DFT results

Within r²SCAN, Ca2Gd2O5 (space group P63/mmc, #194) is found to have a largest local moment of 6.89 μ_B, a spontaneous magnetization of 0.00 T and a FM stabilisation energy against the most favourable competing order of -1 meV per magnetic atom.
Within r2SCAN+U, Fe2W2O9 (space group Cmc21, #36) is found to have a largest local moment of 3.68 μ_B, a spontaneous magnetization of 0.00 T and a FM stabilisation energy against the most favourable competing order of -172 meV per magnetic atom.
Within r²SCAN, Mn2GaGe (space group I4mm, #107) is found to have a largest local moment of 3.53 μ_B, a spontaneous magnetization of 0.00 T, a magnitude of the spin polarization at the Fermi level of 28 % and a FM stabilisation energy against the most favourable competing order of -161 meV per magnetic atom.
V2MoO7 (space group P-1, #2) was studied in r2SCAN+U+rVV10 (remark: the magnetic order is undecided), where its largest local moment equals 0.94 μ_B, its spontaneous magnetization equals 0.22 T and its FM stabilisation energy against the most favourable competing order equals 0.0 meV per magnetic atom.
Within r2SCAN+U, CuFeRh2O5 (space group P63/mmc) (remark: the magnetic order is undecided) is found to have a largest local moment of 3.67 μ_B and a spontaneous magnetization of 0.00 T.
Within r2SCAN+rVV10, Al3CO2 (space group P3) (remark: the magnetic order is undecided) is found to have a largest local moment of 0.05 μ_B, a spontaneous magnetization of 0.02 T and a magnitude of the spin polarization at the Fermi level of 11 %.
NbPd3Te3 (space group P21/m, #11) was studied in r2SCAN+rVV10 (remark: the magnetic order is undecided), where its largest local moment equals 0.19 μ_B, its spontaneous magnetization equals 0.00 T, its magnitude of the spin polarization at the Fermi level equals 0.00 % and its FM stabilisation energy against the most favourable competing order equals -2 meV per magnetic atom.
CaMnGe (space group P-62m, #189) was studied in r²SCAN (remark: the magnetic order is undecided), where its largest local moment equals 4.20 μ_B, its spontaneous magnetization equals 0.00 T, its magnitude of the spin polarization at the Fermi level equals 0.00 % and its FM stabilisation energy against the most favourable competing order equals -151.3 meV per magnetic atom. In the lab, CaMnGe (P4/nmm) shows an ordered moment of 3.34 μB (for Mn, by neutron diffraction, where another study found 3.8 μB).
NiMnF4 (space group I41md, #109) was studied in r2SCAN+U, where its largest local moment equals 4.21 μ_B, its spontaneous magnetization equals 0.00 T and its FM stabilisation energy against the most favourable competing order equals -25 meV per magnetic atom.
Within r2SCAN+U, Ag2VO(P2O7) (space group P21/c, #14) (remark: the magnetic order is undecided) is found to have a largest local moment of 0.76 μ_B, a spontaneous magnetization of 0.04 T and a FM stabilisation energy against the most favourable competing order of -1 meV per magnetic atom.
LaHg2 (space group P6/mmm, #191) was studied in r²SCAN, where its largest local moment equals 0.12 μ_B, its spontaneous magnetization equals 0.03 T, its magnitude of the spin polarization at the Fermi level equals 22 % and its FM stabilisation energy against the most favourable competing order equals 7 meV per magnetic atom.
NbV2Se2 (space group I4/mmm, #139) was studied in r2SCAN+rVV10 (remark: the magnetic order is undecided), where its largest local moment equals 0.89 μ_B, its spontaneous magnetization equals 0.00 T and its magnitude of the spin polarization at the Fermi level equals 0.00 %.
CaCu5-type LaNi5 (space group P6/mmm) was studied in r²SCAN, where its largest local moment equals 0.49 μ_B, its spontaneous magnetization equals 0.25 T, its magnitude of the spin polarization at the Fermi level equals 56 % and its FM stabilisation energy against the most favourable competing order equals 25 meV per magnetic atom.
Within r2SCAN+rVV10, Mn3SiSe5 (space group P2221, #17) is found to have a largest local moment of 4.24 μ_B, a spontaneous magnetization of 0.00 T and a FM stabilisation energy against the most favourable competing order of -144 meV per magnetic atom.
Within revTPSS, cubic CoSe2 (space group Pa-3) is found to have a largest local moment of 0.87 μ_B, a spontaneous magnetization of 0.22 T, a magnitude of the spin polarization at the Fermi level of 62 % and a FM stabilisation energy against the most favourable competing order of 48 meV per magnetic atom.
CuNi2CrO6 (space group P-1, #2) was studied in r2SCAN+U, where its largest local moment equals 1.59 μ_B, its spontaneous magnetization equals 0.00 T and its FM stabilisation energy against the most favourable competing order equals -53 meV per magnetic atom.
Ga2SnVO4 (space group P-1, #2) was studied in r2SCAN+U+rVV10, where its largest local moment equals 1.92 μ_B, its spontaneous magnetization equals 0.00 T, its magnitude of the spin polarization at the Fermi level equals 0.00 % and its FM stabilisation energy against the most favourable competing order equals -82 meV per magnetic atom.
RhVTe2 (space group P21/m, #11) was studied in r2SCAN+rVV10, where its largest local moment equals 2.44 μ_B, its spontaneous magnetization equals 0.00 T, its magnitude of the spin polarization at the Fermi level equals 0.00 % and its FM stabilisation energy against the most favourable competing order equals -14 meV per magnetic atom.
Mn5CP2 (space group C2/m, #12) was studied in r2SCAN+rVV10, where its largest local moment equals 3.10 μ_B, its spontaneous magnetization equals 0.00 T, its magnitude of the spin polarization at the Fermi level equals 0.00 % and its FM stabilisation energy against the most favourable competing order equals -24 meV per magnetic atom.
Within r2SCAN+U+rVV10, Tl2Mn2(SO4)3 (space group P213, #198) (remark: the magnetic order is undecided) is found to have a largest local moment of 4.29 μ_B, a spontaneous magnetization of 0.00 T and a FM stabilisation energy against the most favourable competing order of -3 meV per magnetic atom.
Cr4Ti5Si3O20 (space group P1, #1) was studied in r2SCAN+U, where its largest local moment equals 2.40 μ_B and its spontaneous magnetization equals 0.00 T.
Cr2Se3 (space group P-31c, #163) was studied in r²SCAN, where its largest local moment equals 3.02 μ_B, its spontaneous magnetization equals 0.68 T, its magnitude of the spin polarization at the Fermi level equals 99 % and its FM stabilisation energy against the most favourable competing order equals 14 meV per magnetic atom. Experimentally, Cr2Se3 (R-3) has an ordered moment of 2.6 μB (for Cr, 6.5 K, quoted from the magnetic structure study of Adachi et al.).
Within r²SCAN, Au2RuMoO6 (space group C2, #5) is found to have a largest local moment of 1.05 μ_B, a spontaneous magnetization of 0.00 T and a FM stabilisation energy against the most favourable competing order of -29 meV per magnetic atom.
Within r2SCAN+rVV10, Nb2VO3 (space group P4/mmm, #123) (remark: the magnetic order is undecided) is found to have a largest local moment of 1.26 μ_B, a spontaneous magnetization of 0.00 T, a magnitude of the spin polarization at the Fermi level of 0.00 % and a FM stabilisation energy against the most favourable competing order of -1 meV per magnetic atom.